First-principles data

| Crystal | Space group | System | Theory | Result | experimental value |
|---|---|---|---|---|---|
| columbite-type cadmium metaniobate | - | - | r2SCAN+rVV10 | net magnetic moment μ 0.0 μB/atom | - |
| Nd$_4$MgIr | F-43m, cubic | neutral point defect V$_{Nd}$, under neodymium-rich conditions | GGA-PBEsol | E$_{form}$ 1.9 eV | - |
| Pd$_3$AuBi$_6$Sb$_2$ | R-3, rhombohedral | - | r2SCAN+rVV10 | bulk modulus B$_0$ 85 GPa | - |
| aluminum | - | - | r2SCAN+rVV10 | mean atomic volume 16 Å^3/atom | volume = 16.60 Å³/atom (diffraction) |